DFT results

We ran GFN1-xTB (tight binding) on Al₂Ga₃InP₆ (#8) (+2.4% biaxial strain in the (100) plane) and found that its atomic volume is 23 Å^3/atom.

Measurements on unstrained AlCu (C2/m) find a volume of 14.03 Å³/atom (diffraction). We ran LDA on AlCu (P-6m2) (+2% uniaxial strain along [1-100]) and found that its atomic volume is 13 Å^3/atom.

We ran CHGNet 0.3.0 (machine-learned potential) on CdO₂Zn (#8) (+0.75% biaxial strain in the (001) plane) and found that its atomic volume is 15 Å^3/atom.

In the lab, La2O3 (Ia-3) shows a volume of 18.62 Å³/atom (diffraction). When hexagonal La2O3 (P-3m1) is calculated with r²SCAN+D3(BJ), the atomic volume is 16 Å^3/atom.

We ran MACE-MPA-0 (machine-learned potential) on Cl₂CsK (#166) (at 2 GPa) and found that its atomic volume is 34 Å^3/atom.

We ran PET-OMAD-S (machine-learned potential) on N₂TaZr (#174) and found that its atomic volume is 12 Å^3/atom.

We ran PET-MAD-S 1.6 (machine-learned potential) on Hg2NI (R3m) (at 2 GPa) and found that its atomic volume is 25 Å^3/atom.

We ran GGA-PBEsol on AlN₃ScY (#156) and found that its atomic volume is 11 Å^3/atom.

When KSe₂Ti (#160) (-3% biaxial strain in the (0001) plane) is calculated with GGA-PBEsol, the atomic volume is 22 Å^3/atom.

We ran LDA on Hg₂SeTe (#160) and found that its atomic volume is 31 Å^3/atom.

We ran PET-OMAD-S+D3(BJ) (machine-learned potential) on BaSrTi2O6 (I4mm) (-2% uniaxial strain along [100]) and found that its atomic volume is 12 Å^3/atom.

We ran r²SCAN+rVV10 on AsB₂Ga₂N₃ (#25) (at 2 GPa) and found that its atomic volume is 13 Å^3/atom.

We ran rev-vdW-DF2 on MnNiP₂S₆ (#5) (-3.6% biaxial strain in the (001) plane) and found that its atomic volume is 18 Å^3/atom.

We ran GGA-PBEsol on BaFe2HfO6 (R32) (remark: doubtful) and found that its atomic volume is 11 Å^3/atom.

We ran LDA on CN₃Nb₄ (#164) and found that its atomic volume is 11 Å^3/atom.

We ran PET-OMAD-S (machine-learned potential) on Li₄O₄Sn (#87) and found that its atomic volume is 11 Å^3/atom.